{"formula": "AlGaNa2O4", "sg": "P2/m", "xc": "DFT-r2SCAN", "bulk modulus [GPa]": 143}
{"formula": "CsAlSnO4", "sg": "P21", "xc": "DFT-r2SCAN", "bulk modulus [GPa]": 33}
{"formula": "In2Ni", "sg": "Fddd", "xc": "DFT-r2SCAN", "bulk modulus [GPa]": 95}
{"formula": "Si5P3H", "sg": "R3m", "xc": "DFT-r2SCAN", "bulk modulus [GPa]": 29}
{"formula": "Ta4Ba5O14", "sg": "C2/m", "xc": "DFT-r2SCAN", "bulk modulus [GPa]": 112}
{"formula": "Zn4Re2Te3O20", "sg": "P-3", "xc": "r2SCAN+rVV10", "bulk modulus [GPa]": 71}
{"formula": "CaZrSb2", "sg": "Fd-3m", "xc": "DFT-r2SCAN", "bulk modulus [GPa]": 60}
{"formula": "AlPr12Ge8Si3", "sg": "Amm2", "xc": "DFT-r2SCAN", "bulk modulus [GPa]": 74}
{"formula": "In3Hf6N4", "sg": "P-6m2", "xc": "DFT-r2SCAN", "bulk modulus [GPa]": 159}
{"formula": "Fe4Ge2B", "sg": "I4/mcm", "xc": "DFT-r2SCAN", "bulk modulus [GPa]": 111}
{"formula": "HfNbC2", "sg": "P4/mmm", "xc": "DFT-r2SCAN", "bulk modulus [GPa]": 279}
{"formula": "Hf3CoIrCuInSb2", "sg": "P3m1", "xc": "DFT-r2SCAN", "bulk modulus [GPa]": 141}
{"formula": "Sc6Ge7Br", "sg": "Cmcm", "xc": "r2SCAN+rVV10", "bulk modulus [GPa]": 72}
{"formula": "KNbTe2", "sg": "P21/m", "xc": "r2SCAN+rVV10", "bulk modulus [GPa]": 45}
{"formula": "Fe12SiO(OH)26", "sg": "Cm", "xc": "r2SCAN+U+rVV10", "bulk modulus [GPa]": 25}
{"formula": "FeVO4", "sg": "P-43m", "xc": "DFT-r2SCAN", "bulk modulus [GPa]": 175, "experiment": "FeVO4 (P2/c): bulk modulus 174 GPa (high-pressure powder XRD)"}
{"formula": "Sc4Se4S", "sg": "I4/m", "xc": "DFT-r2SCAN", "bulk modulus [GPa]": 73}
{"formula": "La4Mg7Ge6", "sg": "C2/m", "xc": "DFT-r2SCAN", "bulk modulus [GPa]": 61}
{"formula": "YAuTe2", "sg": "Cm", "xc": "r2SCAN+rVV10", "bulk modulus [GPa]": 41}
{"formula": "α-cristobalite silica", "xc": "r2SCAN+rVV10", "bulk modulus [GPa]": 18, "experiment": "bulk modulus 16.4 GPa (Hill average of Brillouin-scattering elastic constants)"}
{"formula": "LiSbSeS", "sg": "Pnma", "xc": "r2SCAN+rVV10", "bulk modulus [GPa]": 34}
{"formula": "beta-AlGaO3", "xc": "DFT-r2SCAN", "bulk modulus [GPa]": 193}
{"formula": "X1-erbium monosilicate", "xc": "DFT-r2SCAN", "bulk modulus [GPa]": 147}
{"formula": "U3Hf4P8", "sg": "R-3m", "xc": "DFT-r2SCAN", "bulk modulus [GPa]": 96}